{"compound": "Ba3PbSn4O12", "space_group": "Pmm2", "method": "PBEsol", "electron band mass [mₑ]": 0.35}
{"compound": "YSeH", "space_group": "P-6m2", "method": "revPBE", "calculated smallest valence-to-conduction band gap at the same k-point [eV]": 1.978}
{"compound": "ordered WSe0.5Te1.5", "space_group": "P3m1", "system": "P3m1 order with 20% unlike pairs", "method": "PBE+D3(BJ)", "average volume per atom [A^3/atom]": 23.1}
{"compound": "CsLaAl2Ge2", "space_group": "Pmm2", "method": "PET-MAD-S 1.6 (machine-learned potential)", "average volume per atom [A^3/atom]": 27.2}
{"compound": "wurtzite BP", "space_group": "P63mc", "measured": "BP (F-43m): smallest direct gap = 4.25 eV (film, photo- and electroreflectance)", "method": "GW (G0W0 from LDA)", "calculated smallest valence-to-conduction band gap at the same k-point [eV]": 3.626}
{"compound": "Al4PN3", "space_group": "P-43m", "method": "r2SCAN+D3(BJ)", "remark": "without LO-TO splitting", "ω_max(Γ) [cm-1]": 592}
{"compound": "lithium niobate", "space_group": "Pna2_1", "method": "PBEsol", "longest Li bond length in the first coordination shell [angstrom]": 2.464}
{"compound": "tungstenite (tungsten disulfide)", "space_group": "P6_3/mmc", "system": "-2.25% uniaxial strain along [11-20]", "measured": "WS2 (P63/mmc): highest zone-centre phonon = 438 cm⁻¹ (at 300 K, by infrared reflectance, on a pressed pellet)", "method": "SevenNet-l3i5+D3(BJ) (machine-learned potential)", "remark": "without LO-TO splitting", "ω_max(Γ) [cm-1]": 442}
{"compound": "GaBNP", "space_group": "P3m1", "system": "at 15 GPa", "method": "GW (G0W0 from PBE)", "calculated smallest valence-to-conduction band gap at the same k-point [eV]": 1.685}
{"compound": "Ni2Ag3Al3", "space_group": "P4mm", "method": "r²SCAN", "average volume per atom [A^3/atom]": 14.5}
{"compound": "ordered Pb2ZnSe0.5Te2.5", "space_group": "Pm", "system": "-0.8% biaxial strain in the (010) plane", "method": "PET-MAD-S 1.6 (machine-learned potential)", "energy relative to the unstrained structure [meV atom⁻¹]": 0.741, "⟨σ_∥⟩ (tension positive) [GPa]": -0.425}
{"compound": "open-framework silicon (Si24)", "space_group": "Cmcm", "measured": "Si (Fd-3m): shear modulus = 68.1 GPa (Voigt average of single-crystal constants), Young's modulus = 163 GPa (single crystal, listed for {111} crack plane), Poisson's ratio = 0.28 (298 K), microindentation hardness = 1150 kgf/mm², or 11.28 GPa", "method": "PBE", "arithmetic mean of the Voigt and Reuss shear moduli [GPa]": 47.71, "Hill-averaged Young's modulus [GPa]": 118.8, "energy relative to the diamond cubic phase [meV atom⁻¹]": 90.31, "polycrystalline Poisson's ratio ν (Hill average)": 0.245, "Vickers hardness H_V from an empirical formula [GPa]": 7.205}
{"compound": "MnPS3", "system": "sheet", "method": "r²SCAN", "remark": "doubtful", "work function φ [eV]": 4.52}
{"compound": "ordered Zr0.5Ti0.5O2", "space_group": "C2/m", "system": "+1.6% uniaxial strain along [010]", "method": "PBE", "electron band mass [mₑ]": 2.16}
{"compound": "Pb2BiTaO6", "space_group": "Pmm2", "method": "MACE-MPA-0 (machine-learned potential)", "remark": "doubtful: it includes the strain energy of another functional's geometry", "E_form [eV per atom]": -1.85}
{"compound": "GeSiO4", "space_group": "Cmmm", "system": "-1.6% uniaxial strain along [100]", "method": "PBEsol", "cell parameter a [angstrom]": 5.965, "unit-cell parameter b [angstrom]": 6.120, "c lattice constant [angstrom]": 2.801, "calculated density [g cm⁻³]": 5.349, "average nearest-neighbor distance ⟨d_NN⟩ [angstrom]": 1.795, "shortest Si–neighbor distance in the first coordination shell [angstrom]": 1.768}
{"compound": "distrontium cuprate", "space_group": "Immm", "measured": "band gap = 1.5 eV (single-chain cuprate)", "method": "AM05", "calculated band gap E_g [eV]": 0.00}
{"compound": "Tl4PbTe3", "space_group": "I4/mcm", "system": "+2.25% biaxial strain in the (001) plane", "measured": "unstrained Tl4PbTe3 (tetragonal, I4/mcm): band gap = 0.19 eV (single crystal, ellipsometry / UV-vis diffuse reflectance)", "method": "LDA", "calculated band gap E_g [eV]": 0.30}
{"compound": "InBSb2", "space_group": "P-4m2", "system": "+3% uniaxial strain along [001]", "method": "RPBE", "remark": "doubtful", "electronic density of states near the Fermi level (within about 0.2 eV) [states/eV per atom]": 0.141}
{"compound": "Li4VH4", "space_group": "I4/m", "method": "PBEsol", "remark": "not the ground state", "net magnetic moment μ [μB/atom]": 0.33}
{"compound": "WMoSeS2Te", "system": "sheet, +0.8% uniaxial strain along a shortest lattice vector", "method": "PBEsol", "cell parameter a [angstrom]": 3.290, "unit-cell parameter b [angstrom]": 5.623, "average nearest-neighbor distance ⟨d_NN⟩ [angstrom]": 2.468, "height difference Δz between the highest and lowest atoms [angstrom]": 3.430, "shortest S–neighbor distance in the first coordination shell [angstrom]": 2.392, "longest S bond length in the first coordination shell [angstrom]": 2.418}
{"compound": "TiGe2O6", "space_group": "C2", "system": "on the lattice of TiSi2O6", "method": "PBE", "calculated smallest valence-to-conduction band gap at the same k-point [eV]": 4.373}
{"compound": "Ag2CuIn", "space_group": "P3m1", "method": "r²SCAN", "electronic density of states near the Fermi level (within about 0.4 eV) [states/eV per atom]": 0.288}
{"compound": "zinc-blende cadmium telluride", "system": "+1% biaxial strain in the (110) plane, other dimensions held", "method": "PET-OMAD-S (machine-learned potential)", "energy relative to the unstrained structure [meV atom⁻¹]": 1.980, "⟨σ_∥⟩ (tension positive) [GPa]": 0.909}
{"compound": "CaMn2Sb2", "space_group": "P-3m1", "system": "at 2 GPa", "method": "r²SCAN", "net magnetic moment μ [μB/atom]": 0.00}
{"compound": "C15 Au2Pb", "system": "-2% biaxial strain in the (001) plane", "method": "PBEsol", "lowest ω_opt(Γ) (< 0 if imaginary) [cm-1]": -29.57}
{"compound": "La2TiGaO6", "space_group": "P4/mmm", "method": "MACE-MPA-0 (machine-learned potential)", "average volume per atom [A^3/atom]": 12.2}
{"compound": "rutile magnesium fluoride", "space_group": "P4_2/mnm", "system": "-4.5% uniaxial strain along [100]", "measured": "unstrained MgF2 (P42/mnm): band gap = 12.4 eV (reflectance)", "method": "GW (G0W0 from PBE)", "calculated band gap E_g [eV]": 11.46}
{"compound": "wurtzite Si0.5Ge0.5", "method": "PBE", "m_h* (harmonic average over directions) [mₑ]": 0.155}
{"compound": "Ti2GaSeS2", "space_group": "C2", "method": "PBEsol", "electronic density of states near the Fermi level (within about 0.4 eV) [states/eV per atom]": 0.625}
{"compound": "SnPbGeSi", "space_group": "Pmm2", "method": "PBEsol", "electronic density of states near the Fermi level (within about 0.4 eV) [states/eV per atom]": 0.102}
{"compound": "Cd7SSe2Te4", "space_group": "Cm", "method": "PBE", "remark": "doubtful", "m_h* (harmonic average over directions) [mₑ]": 0.374}